Calculations on CaZnSi2 (R-3m) with DFT (r2SCAN) (remark: doubtful) yield an average DOS within approximately ±0.2 eV of the Fermi level of 0.364 states/eV per atom.
Calculations on Cd3Hg2Zn3S8 (P3m1) with DFT (r2SCAN) (remark: without LO-TO splitting) yield a highest Γ-point phonon frequency of 335 cm⁻¹.
Calculations on the magnesium zinc oxide MgZnO2 (P3m1, No. 156) with DFT (PBEsol) yield an energy relative to the P-6m2 phase of -4.23 meV per atom.
Calculations on Ge3N4 (I-43d) with DFT (PBEsol) yield a relative permittivity ε_r (electronic contribution, averaged over directions) of 5.819, an isotropically averaged refractive index n(λ → ∞) of 2.412 and a n_e − n_o of 0.000. Experiment gives Ge3N4 (Fd-3m) a refractive index of 2.4 (Brillouin scattering combined with laser ultrasonics).
With hybrid DFT (HSE06), we obtain for Ca4BiSeSI (I-4m2, No. 119) a calculated E_g of 1.84 eV.
With DFT (PBEsol), we obtain for the titanium platinum silicide TiPtSi (F-43m, No. 216) (+1% equibiaxial strain in (001), other strain components zero) an energy difference ΔE with respect to the unstrained lattice of 3.711 meV per atom and a mean in-plane stress (negative in compression) of 3.752 GPa.
Calculations on intermetallic NiAl4Sn (P4/mmm, No. 123) with DFT (LDA) yield an average DOS within approximately ±0.2 eV of the Fermi level of 0.317 states/eV per atom.
With hybrid DFT (HSE06), we obtain for the titanium selenide TiSe2 (Fd-3m, No. 227) (in the unit cell of TiS2) (remark: without LO-TO splitting) a highest Γ-point phonon frequency of 356 cm⁻¹.
With r2SCAN+D3(BJ)-ATM, we obtain for the rubidium gallium chloride RbGaCl3 (C2/m, No. 12) a reciprocal of the direction-averaged inverse hole effective mass of 2.702 mₑ.
With PET-OMat-S (machine-learned potential), we obtain for Sc2InTe2S2 (C2/m, No. 12) an isotropic shear modulus μ (Hill approximation) of 13.05 GPa, a Young's modulus (Voigt–Reuss–Hill average) of 33.42 GPa, a frequency of the highest optical mode at Γ in the computed cell of 300.4 cm⁻¹, a VRH Poisson's ratio of 0.281, a polycrystalline longitudinal sound velocity of 3.105 km/s and a speed of sound (shear waves, polycrystal) of 1.715 km/s.
With MACE-MPA-0 (machine-learned potential), we obtain for Sc4BSe3 (Cmmm, No. 65) a cell volume per atom of 19.0 Å3/atom.
With hybrid DFT (HSE06), we obtain for intermetallic FePdPt2 (P4/mmm, No. 123) (-0.75% axial strain in the [110] direction) a frequency of the lowest Γ-point optical mode (negative values denote imaginary frequencies) of 112.0 cm⁻¹.
With PET-OMat-S (machine-learned potential), we obtain for intermetallic TaNbCo3Cu (R3m, No. 160) (remark: without LO-TO splitting) a highest Γ-point phonon frequency of 377 cm⁻¹.
With DFT (PBEsol), we obtain for the scandium indium aluminum nitride ScIn2AlN4 (I-4, No. 82) a unit-cell edge length a of 4.777 Å, a lattice constant c of 9.602 Å, a density of 5.420 g/cm³ and an average nearest-neighbor distance of 1.992 Å.
With DD-PBE0, we obtain for SrBeSbH (P3m1, No. 156) (+1.5% axial strain in the [0001] direction) a calculated smallest direct gap of 2.735 eV.
Calculations on intermetallic ZrNbMo4 (P-3m1, No. 164) (in the unit cell of WNbMo4) with DFT (r2SCAN) (remark: without LO-TO splitting) yield a highest Γ-point phonon frequency of 291 cm⁻¹.
Calculations on the rubidium potassium calcium phosphide RbKCa2P2 (P4mm, No. 99) (in the unit cell of RbKCa2As2) with PET-OMat-S (machine-learned potential) yield a frequency of the lowest Γ-point optical mode (negative values denote imaginary frequencies) of 39.91 cm⁻¹.
With DFT (PBEsol), we obtain for Rb3CdH5 (I4/mcm) (+1.6% biaxial strain in the (001) plane) a cell volume per atom of 21.0 Å3/atom.
Calculations on half-Heusler HfPtGe (F-43m, No. 216) with DFT (LDA) yield an electron band mass of 1.00 mₑ.
Calculations on the sodium lutetium telluride NaLuTe2 (R-3m, No. 166) with AM05 yield an electron band mass of 0.40 mₑ.
Calculations on CaGeTe2 (R-3m) with PET-OMat-S (machine-learned potential) yield a formation energy from the elements of -0.81 eV atom⁻¹.
Calculations on CdHgTeSe (Cm, No. 8) (in the unit cell of MgHgTeSe) with hybrid DFT (HSE06) yield a calculated smallest direct gap of 0.658 eV.
With DFT (PBEsol), we obtain for the barium thallium oxide Ba2Tl2O5 (Ima2, No. 46) a frequency of the lowest Γ-point optical mode (negative values denote imaginary frequencies) of -202.0 cm⁻¹.
Calculations on intermetallic HfTiMoNi (P4mm, No. 99) with PET-OMat-S (machine-learned potential) yield a frequency of the lowest Γ-point optical mode (negative values denote imaginary frequencies) of 95.24 cm⁻¹.
Calculations on intermetallic AuZn2Al (I-4m2, No. 119) with TM yield a cell volume per atom of 15.0 Å3/atom.
With r2SCAN+rVV10, we obtain for CaMg3H4N4 (P2, No. 3) a cell volume per atom of 10.4 Å3/atom.
Calculations on the tungsten molybdenum nitride W4MoN5 (P-6m2, No. 187) with DFT (PBEsol) yield an incompressibility of 396 GPa.
With DFT (r2SCAN), we obtain for Y2SSe2 (C2/m, No. 12) a frequency of the lowest Γ-point optical mode (negative values denote imaginary frequencies) of 76.60 cm⁻¹, a Tr(κ_L)/3 at room temperature of 3.575 W/mK and an isotropic average of the lattice thermal conductivity tensor at room temperature in the absence of isotopic disorder of 3.612 W/mK.
Calculations on the cadmium arsenide CdAs2 (I4_122, No. 98) with r2SCANh yield a calculated E_g of 1.09 eV. In experiments on it, the band gap is 1.0 eV (approximate value, crystalline).
Calculations on intermetallic TaWPd6 (Cmmm, No. 65) with PET-OMat-S (machine-learned potential) yield an isotropic shear modulus μ (Hill approximation) of 79.51 GPa, a Young's modulus (Voigt–Reuss–Hill average) of 211.7 GPa, a frequency of the highest optical mode at Γ in the computed cell of 225.1 cm⁻¹, an excess enthalpy over a mechanical mixture of I4/mmm TaPd3 and I4/mmm WPd3 of 0.856 meV per atom, a VRH Poisson's ratio of 0.331 and a polycrystalline longitudinal sound velocity of 4.813 km/s.
Calculations on intermetallic Ta2MoNi (P4/mmm, No. 123) with hybrid DFT (HSE06) (remark: without LO-TO splitting) yield a highest Γ-point phonon frequency of 259 cm⁻¹.
Calculations on the cerium iridium oxide Ce6IrO12 (R-3, No. 148) with hybrid DFT (HSE06) yield a magnetic moment per atom of 0.16 μB per atom.